Computed values

At the PBEsol level, SiO2 (C2/c) (remark: doubtful) shows a hole effective mass mh* harmonically averaged over directions of 2.521 m₀. At the LDA level, WC-type NbN (P-6m2) (+0.5% uniaxial strain along [0001]) shows a mean transverse strain ε_trans of -0.092 %. According to PBEsol, Cr2O3 (R-3c) (+2.25% uniaxial strain along [11-20]) has a largest atomic spin magnetic moment of 2.128 μ_B, an E(ε) − E(0) of 2.706 meV atom⁻¹ and a σ (uniaxial, tension positive) of 4.245 GPa. Measurements on unstrained Cr2O3 (R-3c) find an ordered moment of 2.48 μB (for Cr, by spherical neutron polarimetry). According to PBEsol, GeSiO4 (Cmmm) (+2% uniaxial strain along [010]) has a lowest optical-branch frequency at the BZ center (negative for an imaginary mode) of 181.9 cm^-1 and an average electronic part of the relative permittivity of 3.924. According to PBEsol, Cu2Al3 (Immm) (+0.8% uniaxial strain along [100]) has a longest Al bond length in the first coordination shell of 2.852 Å and a mean transverse strain ε_trans of -0.323 %. At the PBE+D3(BJ) level, ZrHfS2Se2 (P-3m1) shows a ρ of 5.938 g/cc, a mean nearest-neighbour distance of 2.611 Å, a unit-cell parameter a of 3.664 Å, a unit cell dimension c of 11.83 Å and an average distance from the Hf site to its 6 nearest neighbors of 2.550 Å. According to LDA, Sn3Si5 (Cm) (-1.2% uniaxial strain along [100]) has an atomic volume of 24.2 Å^3/atom. At the PET-MAD-S 1.6 (machine-learned potential) level, In2Si2O7 (C2/m) (+2% biaxial strain in the (001) plane) shows an E(ε) − E(0) of 6.376 meV atom⁻¹ and an average in-plane stress (σxx + σyy)/2 (tensile > 0) of 4.185 GPa. At the rSCAN level, Pb2SnTiO6 (P4/mmm) shows a theoretical band-gap energy of 2.16 eV. According to PET-MAD-S 1.6 (machine-learned potential), K4Cd2CS2 (P4/mmm) (remark: without LO-TO splitting) has a highest-frequency Γ mode without LO–TO splitting of 249 cm^-1. At the PW91 level, CoAl (P-3m1) (on the lattice of CoFe) shows a density of states within about 0.4 eV of the Fermi energy of 0.882 states/eV per atom. At the PBEsol level, Ru3Fe2AlO9 (Cmmm) (remark: not the ground state; doubtful) shows a density of states within about 0.4 eV of the Fermi energy of 0.811 states/eV per atom, a spin polarisation of the electronic states near the Fermi level of -15.74 % and a largest atomic spin magnetic moment of 3.255 μ_B. According to LDA, AlB3As4 (P-43m) has a theoretical direct band gap of 0.954 eV. At the PBEsol level, WCrB8 (C2/m) shows a ΔHf of -0.23 eV atom⁻¹. According to PBE, Ag2IBr (Imm2) has an energy relative to the ordered P4/nmm structure of 0.103 meV atom⁻¹. According to PBEsol, Hf3ZrC2N2 (Pm) (+1% uniaxial strain along [001]) has a longest N bond length in the first coordination shell of 2.326 Å and a mean transverse strain ε_trans of -0.217 %. At the CHGNet 0.3.0 (machine-learned potential) level, alpha-MgH2 shows an atomic volume of 10.2 Å^3/atom. When it is measured, the volume is 10.27 Å³/atom (diffraction). According to revPBE, Mn6Cd2CN (P4/mmm) has a net spin moment of 1.85 μB per atom. At the PBEsol level, Pb2ZrTiO6 (P4/mmm) (started as P4/mmm) (remark: doubtful: it includes the strain energy of another functional's geometry) shows a ΔHf of -2.41 eV atom⁻¹. According to PET-OMAD-S (machine-learned potential), argutite (GeO2) (-2.4% uniaxial strain along [001]) (remark: without LO-TO splitting) has a highest-frequency Γ mode without LO–TO splitting of 816 cm^-1. When unstrained GeO2 (rutile, P42/mnm) is measured, the highest zone-centre phonon is 870 cm⁻¹ (B2g Raman). At the HSE06 level, SnPb3SSe2Te (Pmm2) (remark: doubtful: the step to a band edge, which was taken from another method's bands, may not hold here) shows a theoretical band-gap energy of 0.00 eV. At the PBE level, PtAu (R-3m) shows a ΘD (elastic) of 200.3 K. At the LDA level, Sn2ScTaO6 (P4/mmm) (remark: without LO-TO splitting) shows a highest-frequency Γ mode without LO–TO splitting of 789 cm^-1. According to rSCAN, La2CoAlO6 (P4/mmm) (-1% biaxial strain in the (100) plane) (remark: doubtful) has a density of states within about 0.2 eV of the Fermi energy of 0.192 states/eV per atom and a spin polarisation of the electronic states near the Fermi level of 45.21 %. According to PBEsol, CrMoC2 (Pmm2) has an atomic volume of 9.2 Å^3/atom. According to PBEsol, a freestanding sheet of HfZrO4 (-1% uniaxial strain in its plane, at right angles to a shortest lattice vector) has a unit-cell parameter a of 3.236 Å, a unit cell dimension b of 5.537 Å, a mean nearest-neighbour distance of 2.083 Å, a height difference Δz between the highest and lowest atoms of 1.931 Å, a shortest O–neighbor distance in the first coordination shell of 2.073 Å and a longest O bond length in the first coordination shell of 2.103 Å. According to PBEsol, TaNbRu2 (P4/mmm) (+0.75% biaxial strain in the (001) plane) has an out-of-plane strain ε⊥ for the (001) orientation of -0.925 %. At the HSE06@PBE level, GaAlN2 (P3m1) (-2.4% biaxial strain in the (0001) plane, other dimensions held) shows a theoretical direct band gap of 4.282 eV. According to SevenNet-0+D3(BJ) (machine-learned potential), GaScO3 (C2/m) has a GH of 59.32 GPa, a VRH Young's modulus of 156.2 GPa, a VRH Poisson's ratio of 0.317, a polycrystalline P-wave velocity of 6.982 km/s, a shear sound speed (polycrystalline) of 3.617 km/s and a ΘD (elastic) of 527.7 K. At the revTPSS level, C40 VSi2 (P6222) shows a density of states within about 0.2 eV of the Fermi energy of 0.571 states/eV per atom. According to HSE03, a sheet of BiSc3SeTe5 has a theoretical direct band gap of 1.212 eV. According to MS2, fcc Ta has an atomic volume of 18.2 Å^3/atom. When Ta (P-421m) is measured, the volume is 18.44 Å³/atom (295 K, diffraction).